Calculated properties

compound	space group	method	theoretical energy band gap [eV]	experiment
ottemannite Sn2S3	Pnma	HSE06+D3	1.1	band gap 1.1 eV
RuIr2ZnGa2Ge2	Pnna	HSE	0.5	-
RbTlS2	I4/mcm	r²SCAN	1.8	-
SrLaGa3O7	Cmm2	HSE	5.0	-
La2YC2	P-3m1	r²SCAN	0.0	-
gamma-SeO2	Pmc21	HSE	5.1	-
Sc3Ni2Os4	Cmcm	r²SCAN	0.0	-
Mg2Ir3Ge5	I-43m	r²SCAN	0.0	-
Rb2ZnSiTe4	I-42m	HSE	1.9	-
Na4SnP6O18	P1	r2SCAN+rVV10	4.8	-
Cs2RbAsTe3	C2/c	r2SCAN+rVV10	1.0	-
Cs2CuP	Cmcm	HSE	1.6	-
Sn2TeSe	P21	HSE	1.0	-
AlS	P63/mmc	HSE06+D3	2.0	-
Hf3Cu4Si2	P-62m	r²SCAN	0.0	-
Al5RhTe3O18	Cmm2	r²SCAN	1.8	-
CaTiTa3V2Co2Ru4Sb7	R3m	GGA-PBEsol	0.1	-
Mg2SnS4	Cmmm	HSE	2.2	Mg2SnS4 (orthorhombic, Pnma): band gap 2.05 eV (approximate)
CaTa2NbON5	P31	HSE	2.9	-
r-BS	R-3m	HSE	3.0	band gap 3.1 eV (rhombohedral layered r-BS, powder, 300 K, UV-visible absorption spectroscopy)
In3BO3	P63/m	r2SCAN+rVV10	0.0	-
Ti2Nb3Co4CuSi5	I-4m2	HSE	1.0	-
Sn2GeRuS4	Cc	HSE	1.3	-
HgIn2Se4	P-42m	DD-RSH-CAM with spin-orbit coupling	1.7	HgIn2Se4 (I-4): band gap 1.58 eV (experimental column of Table 2)
SrTa2Si4O14	Pc	HSE	5.7	-
In2GaAsSe3	P3m1	HSE06+D3	1.3	-
NbTe3Br	C2/c	HSE	1.1	-
Ti8C4Bi	C2/m	r²SCAN	0.0	-
InGa2P3	P3m1	DD-r2SCANH with spin-orbit coupling	1.9	-
Ag2SiS3	Imm2	HSE	1.6	-
CaCu2SnGeTe4	R3m	HSE	0.9	-
ZnTe2	Pa-3	HSE	0.9	-